Computed values

Formula & Symmetry & System & Theory & Remark & Result & measured \\
\hline
ordered AlAs0.75Sb0.25 & Pmm2 & -2.4% biaxial strain in the (100) plane & DFT-PBE & - & lattice constant a 4.208 Å; lattice constant b 8.096 Å; lattice constant c 5.702 Å; density 3.885 g/cm³; mean distance to the nearest neighbour 2.474 Å; shortest distance from Sb to its first shell of neighbours 2.622 Å & - \\
ordered W0.5Mo0.5O3 & P2_1/m & P21/m order with 33% unlike pairs & DFT-r2SCAN & doubtful: it includes the strain energy of another functional's geometry & energy relative to the P21/m order with 0% unlike pairs -0.251 meV/atom & - \\
Zr5CrN6 & Pmmm & on the lattice of Zr5TiN6 & revPBE & - & density of states within about 0.4 eV of the Fermi level 0.326 states/eV per atom; spin polarisation near the Fermi level 8.70 %; largest spin moment on one atom 2.604 μB & - \\
SnS2 & - & 2D slab & DFT-PBE & - & mean electron mass 0.40 m_e & - \\
SrInSi2 & P4/mmm & at 0.5 GPa & DFT-r2SCAN & - & volume 22.6 Å³/atom & - \\
ordered Hf0.25Zr0.5Ti0.25O2 & Cmmm & -1% biaxial strain in the (001) plane & DFT-PBE & - & lowest optical phonon at the zone centre (negative if imaginary) 61.76 cm⁻¹; mean electronic relative permittivity 5.613; long-wavelength refractive index (mean over directions) 2.369 & - \\
ordered W0.5Mo0.5 & Cmmm & -1% biaxial strain in the (100) plane & DFT-PBE & - & lattice constant a 3.197 Å; lattice constant b 4.441 Å; lattice constant c 13.33 Å; density 14.72 g/cm³; mean distance to the nearest neighbour 2.731 Å; shortest distance from Mo to its first shell of neighbours 2.726 Å & - \\
Cs2AuCoF6 & Fm-3m & on the lattice of Cs2AgCoF6 & TPSS & - & net moment 0.27 μB/atom & - \\
Pb4SnTe5 & I4/mmm & - & GFN1-xTB (tight binding) & - & shear modulus (Hill average) 50.26 GPa; Young's modulus (Hill average) 128.6 GPa; elastic constant C11 169.6 GPa; elastic constant C12 140.2 GPa; elastic constant C13 -17.34 GPa; elastic constant C33 324.3 GPa & - \\
ordered GaP0.25As0.75 & Pmm2 & - & DFT-r2SCAN & - & bulk modulus 77 GPa & - \\
WCo2 & Fd-3m & - & PET-OMat-S (machine-learned potential) & - & volume 12.0 Å³/atom & - \\
ordered Ba0.5Sr0.5TiO3 & P4/mmm & +1.5% biaxial strain in the (001) plane & DFT-PBEsol & - & energy relative to the unstrained cell 5.694 meV/atom; mean in-plane stress, positive in tension 5.163 GPa & - \\
Na3V6N11 & P4bm & at 4 GPa & DFT-r2SCAN & - & volume 13.1 Å³/atom & - \\
ordered Si0.5Ge2.5N4 & I-4 & - & DFT-PBE & doubtful & hole mass (harmonic mean over directions) 1.459 m_e & - \\
CdAlS2Cl & P2/m & - & DFT-PBE & - & mean electron mass 0.25 m_e & - \\
SrTi2ZrO6 & P4/mmm & at 16 GPa & DFT-PBE & - & change in volume -7.352 % & - \\
W3MoSe8 & Pmm2 & - & rev-vdW-DF2 & doubtful & mean electron mass 0.75 m_e & - \\
Na2Bi2S3Se & Imm2 & - & PET-OMat-S+D3(BJ) (machine-learned potential) & - & volume 23.5 Å³/atom & - \\
TaC & P-62m & - & DFT (LDA) & - & density 13.72 g/cm³; mean distance to the nearest neighbour 2.141 Å; lattice constant a 5.215 Å; lattice constant c 2.974 Å; mean distance from the C site to its 5 nearest neighbours 2.161 Å & TaC (cubic, Fm-3m): density 14.5 g/cm³ (293 K) \\
Ge3Si2C & Imm2 & +1.5% uniaxial strain along [001] & DFT (LDA) & - & longest distance from C to its first shell of neighbours 1.878 Å; mean transverse strain -0.434 % & - \\
Cs2PbSnI6 & P4/m & - & SevenNet-l3i5 (machine-learned potential) & - & bulk modulus 12 GPa & - \\
ZnTeO4 & - & 2D slab & DFT-PBEsol & - & calculated band gap 2.07 eV & - \\
Mo7Ru & Im-3m & - & SevenNet-l3i5 (machine-learned potential) & - & volume 15.8 Å³/atom & - \\
Cs2PtC2 & P-3m1 & - & DFT-r2SCAN & - & volume 29.3 Å³/atom & volume 28.71 Å³/atom (diffraction) \\
ordered Sn0.5Ge2.5Pb2 & Imm2 & - & SCAN & - & density of states within about 0.2 eV of the Fermi level 0.145 states/eV per atom & - \\
BaSrSi4 & P2/m & +1.5% biaxial strain in the (010) plane & DFT-PBEsol & - & longest distance from Ba to its first shell of neighbours 3.270 Å; strain normal to the (010) plane -0.782 % & - \\
ordered Ga0.5Al0.5P0.5Sb0.5 & Pm & - & DFT-PBE & - & volume 25.1 Å³/atom & - \\
GeTiO4 & F-43m & -3% biaxial strain in the (001) plane & DFT-PBE & - & density 2.245 g/cm³; mean distance to the nearest neighbour 1.753 Å; shortest distance from Ti to its first shell of neighbours 1.800 Å; longest distance from Ti to its first shell of neighbours 1.800 Å; strain normal to the (001) plane 4.488 % & - \\
spinel ZnIn2O4 & Fd-3m & +2.4% uniaxial strain along [001] & DFT-PBE & - & calculated band gap 1.10 eV & - \\
WS2 & P6_3/mmc & +1.5% uniaxial strain along [1-100] & GFN1-xTB (tight binding) & - & mean electron mass 0.57 m_e & - \\
14H-SiC & P3m1 & -0.75% biaxial strain in the (10-10) plane & GFN1-xTB (tight binding) & - & calculated band gap 2.15 eV & unstrained SiC (phase not stated): band gap 2.86 eV (single crystal, 300 K, optical absorption) \\
Se & P3_121 & +4.5% shear strain between [11-20] and [1-100] & PBE+D3 & - & calculated band gap 0.55 eV & unstrained Se (hexagonal (grey, metallic), P3121): band gap 1.79 eV (300 K) \\